Simulation summary

Mg6B14O26(SO4) in R3
functional: DFT (PBEsol)
theoretical electronic band gap: 4.86 eV

K2Sn2O3 in C2/m
functional: hybrid DFT (HSE06)
theoretical electronic band gap: 1.73 eV

SrCaSi in Pnma
functional: hybrid DFT (HSE06)
theoretical electronic band gap: 0.83 eV

BaAcSiO3N in Pnma
functional: hybrid DFT (HSE06)
theoretical electronic band gap: 4.19 eV

ZnTe in P42/mnm
functional: r²SCAN+rVV10
theoretical electronic band gap: 1.94 eV
experiment: ZnTe (F-43m): band gap = 2.26 eV

Sn3WTe3Se2 in Pc
functional: HSE06+D3
theoretical electronic band gap: 0.70 eV

Y2Bi12HfOsO24 in R-3
functional: hybrid DFT (HSE06)
theoretical electronic band gap: 1.72 eV

SrLu3Zr8N12 in P2/m
functional: DFT (r2SCAN)
theoretical electronic band gap: 0.00 eV

V6CN in P1
functional: DFT (r2SCAN)
theoretical electronic band gap: 0.00 eV

Ba2ZnSb2 in Ibam
functional: hybrid DFT (HSE06)
theoretical electronic band gap: 0.80 eV

Al31Bi2Sb15As16 in P1
functional: HSEsol
theoretical electronic band gap: 0.81 eV

ordered SrSn0.5Si0.5N2 in I-4
functional: evGW0
theoretical electronic band gap: 4.02 eV

BaC2 in P3121
functional: DFT (r2SCAN)
theoretical electronic band gap: 2.64 eV

ordered Sr2.5Ca0.5SiO5 in C2/c
functional: hybrid DFT (HSE06)
theoretical electronic band gap: 5.46 eV

Mg3W2N6 in C2/m
functional: hybrid DFT (HSE06)
theoretical electronic band gap: 1.98 eV

WC-type NbN in P-6m2
functional: hybrid DFT (HSE06)
theoretical electronic band gap: 0.00 eV
experiment: NbN (δ, cubic, Fm-3m): band gap = 0 eV (a metal, no gap)

Cu3ZnGa2Si5AsP12 in I-4
functional: DFT (r2SCAN)
theoretical electronic band gap: 0.77 eV

LiCaCu2Al2 in Cmmm
functional: DFT (PBEsol)
theoretical electronic band gap: 0.00 eV

CsInW2O8 in P-3m1
functional: DD-r²SCANH with spin-orbit coupling
theoretical electronic band gap: 8.52 eV

Y2WO6 in P212121
functional: hybrid DFT (HSE06)
theoretical electronic band gap: 5.09 eV

α-Mg2GeO4
functional: r²SCAN+rVV10
theoretical electronic band gap: 4.27 eV
experiment: Mg2GeO4 (spinel, Fd-3m): optical gap = 5.1 eV (film, spectroscopic ellipsometry)

Sn7Nb12O44 in P-1
functional: DFT (r2SCAN)
theoretical electronic band gap: 3.17 eV

Ba2RuGe3 in P-62m
functional: DFT (r2SCAN)
theoretical electronic band gap: 0.00 eV

NaSn2O3(OH)3 in Cm
functional: hybrid DFT (HSE06)
theoretical electronic band gap: 4.55 eV